## GaAsO4 (C2221)
r²SCAN results
cell parameter a: 7.043 Å
b lattice parameter: 7.051 Å
lattice constant c: 7.171 Å
ρ$_{calc}$: 3.892 g/cm³
average nearest-neighbour interatomic distance: 1.717 Å
measured: a = 7.059, b = 7.089, c = 7.098 Å (powder X-ray diffraction, on the paper's own axes); GaAsO4 (hexagonal, P3121): density 4.2 g/cm³

## Cu2O (Pn-3m), +2.25% uniaxial strain along [111]
r²SCAN results
cell parameter a: 4.247 Å
ρ$_{calc}$: 6.207 g/cm³
average nearest-neighbour interatomic distance: 1.839 Å
minimum distance from Cu to its nearest neighbors: 1.838 Å
longest Cu bond length in the first coordination shell: 1.843 Å
mean transverse strain ε$_{trans}$: -1.095 %
measured: unstrained Cu2O (cubic, Pn-3m): a = 4.27 Å (300 K), density 6 g/cm³ (298 K)

## Y8Si5C (I-4), -1.2% biaxial strain in the (001) plane
r²SCAN results
cell parameter a: 8.480 Å
lattice constant c: 8.902 Å
ρ$_{calc}$: 4.481 g/cm³
average nearest-neighbour interatomic distance: 2.711 Å
minimum distance from Y to its nearest neighbors: 2.537 Å
longest Y bond length in the first coordination shell: 3.615 Å

## rhombohedral KAgF$_6$ (R$\bar{3}$m)
r²SCAN results
remark: doubtful: two programs disagree under PBEsol
cell parameter a: 7.581 Å